Computed values

Task: estimate the r2SCANh result for Mg11S8Se4Tl (P1).
Answer: calculated Eg 0.92 eV

Q: What does HSE06+D3 give for BSSe2W (R3m)?
A: The calculated Eg is 1.71 eV.

Q: What does r2SCAN+rVV10 give for GaLa4Te3 (Cmmm)?
A: The calculated Eg is 0.00 eV.

Q: What does HSEsol give for TlMg11Se8S4 (P1)?
A: The calculated Eg is 1.05 eV.

Q: What does HSE06 give for AlF32Ga6In8Mo (C2/m)?
A: The calculated Eg is 3.35 eV.

Task: estimate the DD-r2SCANH with spin-orbit coupling result for KNaNb2Te4 (Pnnm).
Answer: calculated Eg 0.86 eV

Task: estimate the HSE06 result for AuGe8Sc15Se32 (C2/m).
Answer: calculated Eg 0.65 eV

Q: What does HSE06 give for Sr15Ti16TeO48 (Fmm2)?
A: The calculated Eg is 0.77 eV.

Q: What does HSE06 give for CaAlGeN3 (Cc)?
A: The calculated Eg is 3.90 eV.

Task: estimate the HSE06 result for Ba3HfO5 (P4/ncc).
Answer: calculated Eg 4.13 eV

Task: estimate the HSE06 result for Cs3Mg2ZnAs3 (C2/m).
Answer: calculated Eg 1.47 eV

Task: estimate the HSE06 result for Cs2F4Sn (Fmm2).
Answer: calculated Eg 4.45 eV

Task: estimate the HSE06 result for S5TeW3 (Pm).
Answer: calculated Eg 1.38 eV

Task: estimate the HSE06 result for BiSiTe3 (R-3).
Answer: calculated Eg 1.24 eV
Experiment gives it a band gap of 0.25 eV (infrared absorption edge).

Q: What does HSE06 give for NaGdGe38Se8S32 (P-1)?
A: The calculated Eg is 0.72 eV.

Q: What does HSE06 give for AlCdSbTe (Pmn2_1)?
A: The calculated Eg is 1.84 eV.

Task: estimate the HSE06 result for Ge5Lu6Mg5O24 (I-42d).
Answer: calculated Eg 5.05 eV

Q: What does r²SCAN give for Th13N14 (R-3m)?
A: The calculated Eg is 0.00 eV.

Task: estimate the HSE06 result for Al8As6Se4Zn (C222).
Answer: calculated Eg 2.37 eV

Q: What does HSE06 give for AlIn2P3 (Cmc2_1)?
A: The calculated Eg is 2.26 eV.

Task: estimate the rev-vdW-DF2 result for BiMg2ZnTe5 (P3m1).
Answer: calculated Eg 0.00 eV

Q: What does HSE06 give for wolframite-type zinc molybdate?
A: The calculated Eg is 3.75 eV.
Experiment gives it a band gap of 3.22 eV (wolframite).

Q: What does r²SCAN give for Ca9H16O18 (C2/m)?
A: The calculated Eg is 3.39 eV.

Task: estimate the G0W0 with spin-orbit coupling result for AgC2InO6 (R-3).
Answer: calculated Eg 4.96 eV